According to GGA-PBEsol, MgZnMo2O8 (P2) has a density of 5.225 g/cm³, a mean distance to the nearest neighbour of 1.858 Å, a lattice constant a of 4.682 Å, a lattice constant b of 5.700 Å, a lattice constant c of 4.878 Å and a β of the conventional cell of 90.01 °.
According to r²SCAN, LiNaBi2Te4 (Cmmm, No. 65) has a density of 6.454 g/cm³ and a mean distance to the nearest neighbour of 3.051 Å.
At the GGA-PBEsol level, LaCo2As2 (I4/mmm, No. 139) shows a density of 8.137 g/cm³, a mean distance to the nearest neighbour of 2.491 Å, a lattice constant a of 4.027 Å, a lattice constant c of 10.23 Å and a mean distance from the La site to its 16 nearest neighbours of 3.216 Å. Experiment gives LaCo2As2 (I4/mmm) a = 4.054 Å (295 K, powder X-ray diffraction).
At the r²SCAN level, TiWRu2Si4 (P2/m, No. 10) shows a density of 8.091 g/cm³, a mean distance to the nearest neighbour of 2.473 Å, a lattice constant a of 5.262 Å, a lattice constant b of 2.920 Å, a lattice constant c of 7.295 Å and a β of the conventional cell of 90.13 °.